[HSEsol] Bi2S2Te (No. 139): DOS near EF (about ±0.2 eV) = 0.267 states/eV per atom
[DFT (r2SCAN)] Eu3SnZnTe5 (No. 160): DOS near EF (about ±0.2 eV) = 0.917 states/eV per atom, spin polarization near the Fermi level = 95.74 %, largest single-site spin moment (m_max) = 6.934 μB
[DFT (r2SCAN)] TiPt2Al (No. 123): DOS near EF (about ±0.2 eV) = 0.691 states/eV per atom, average Fermi velocity = 3.664 10⁵ m/s
[PBEsol+SOC] B2 FeAl: DOS near EF (about ±0.2 eV) = 1.129 states/eV per atom, largest single-site spin moment (m_max) = 0.695 μB, maximum absolute local orbital moment = 0.043 μB, energy relative to the Pnma phase = -94.48 meV per atom; vs expt.: ordered moment 0 μB (for Fe)
[r2SCAN-L] Hg2Be2S3Te (No. 99): DOS near EF (about ±0.2 eV) = 0.321 states/eV per atom
[DFT (r2SCAN)] Y3PbC (Pm-3m), +1.6% biaxial strain in the (110) plane, other dimensions held: DOS near EF (about ±0.2 eV) = 0.476 states/eV per atom, energy relative to the unstrained structure = 7.356 meV per atom, average in-plane stress (tensile positive) = 3.080 GPa
[DFT (PBEsol)] TiWCSi (No. 160), -2.4% biaxial strain in the (0001) plane: DOS near EF (about ±0.2 eV) = 0.780 states/eV per atom, average Fermi velocity = 3.866 10⁵ m/s, energy relative to the unstrained structure = 10.91 meV per atom, average in-plane stress (tensile positive) = -5.932 GPa
[DFT (r2SCAN)] cubic Laves phase NbCr2, at 4.5 GPa: DOS near EF (about ±0.2 eV) = 1.006 states/eV per atom
[optB88-vdW] Ba4O3 (No. 166): DOS near EF (about ±0.2 eV) = 0.364 states/eV per atom
[DFT (r2SCAN)] EuSrTi2O6 (I-42m), at 4 GPa: DOS near EF (about ±0.2 eV) = 0.711 states/eV per atom, spin polarization near the Fermi level = 82.88 %, largest single-site spin moment (m_max) = 6.379 μB
[BEEF-vdW] L12-ordered CoPt3: DOS near EF (about ±0.2 eV) = 1.391 states/eV per atom, average Fermi velocity = 3.078 10⁵ m/s, spin polarization near the Fermi level = -40.10 %, largest single-site spin moment (m_max) = 2.040 μB; vs expt.: ordered moment 1.64 μB (for Co, polarized neutron diffraction)
[HSE06+D3(BJ)] AsSb (No. 186): DOS near EF (about ±0.2 eV) = 0.316 states/eV per atom, average Fermi velocity = 4.395 10⁵ m/s